Calculated properties

Calculations on PbZnSSe (P3m1) (-1.5% uniaxial strain along [1-100]) with PBE+D3(BJ) yield a V/N of 25.1 Å^3/atom.
Calculations on ScYN2 (P4/mmm) with DFT-LDA yield a V/N of 12.5 Å^3/atom.
With DFT (PBEsol), we obtain for Zr5Al2C3 (R-3m) (-1.5% uniaxial strain along [11-20]) a V/N of 16.0 Å^3/atom.
With DFT (PBEsol), we obtain for Co2PtIrSi4 (Pm) a V/N of 12.9 Å^3/atom.
Calculations on Sr3HfNb2O9 (P4/mmm) with CHGNet 0.3.0 (machine-learned potential) yield a V/N of 13.9 Å^3/atom.
Calculations on Li3In2 (R-3m) with optB88-vdW yield a V/N of 19.1 Å^3/atom. Experiment gives it a volume of 19.18 Å³/atom (diffraction).
Calculations on RbY2CuS4 (Cmcm) with r2SCAN+rVV10 yield a V/N of 23.0 Å^3/atom.
Calculations on ordered Sn0.5Si0.5Ge2Pb (Amm2) (-0.75% biaxial strain in the (010) plane) with DFT-LDA yield a V/N of 26.1 Å^3/atom.
With rev-vdW-DF2, we obtain for MgZnBr4 (P2/m) a V/N of 26.0 Å^3/atom.
With rev-vdW-DF2, we obtain for PbSi3C2Ge2 (P3m1) a V/N of 16.6 Å^3/atom.
Calculations on NbSi7C8 (P3m1) with SevenNet-l3i5 (machine-learned potential) yield a V/N of 10.9 Å^3/atom.
With DFT (PBE), we obtain for ordered Hf0.25Zr0.25Ti0.5S2 (Cmm2) (-1% biaxial strain in the (001) plane) a V/N of 21.2 Å^3/atom.
With PET-OMat-S+D3(BJ) (machine-learned potential), we obtain for stibnite-type bismuth(III) sulfide (+2.4% biaxial strain in the (001) plane) a V/N of 24.9 Å^3/atom. In experiments on unstrained Bi2S3 (Pnma), the volume is 25.36 Å³/atom (diffraction).
Calculations on Mn2Fe3 (Fmmm) (-1.2% uniaxial strain along [010]) with DFT (PBEsol) yield a V/N of 10.7 Å^3/atom.
Calculations on CsCl-type ruthenium monosilicide with DFT (r2SCAN) yield a V/N of 12.4 Å^3/atom.
With PET-OMAD-S+D3(BJ) (machine-learned potential), we obtain for SiSSe (P3m1) a V/N of 18.2 Å^3/atom.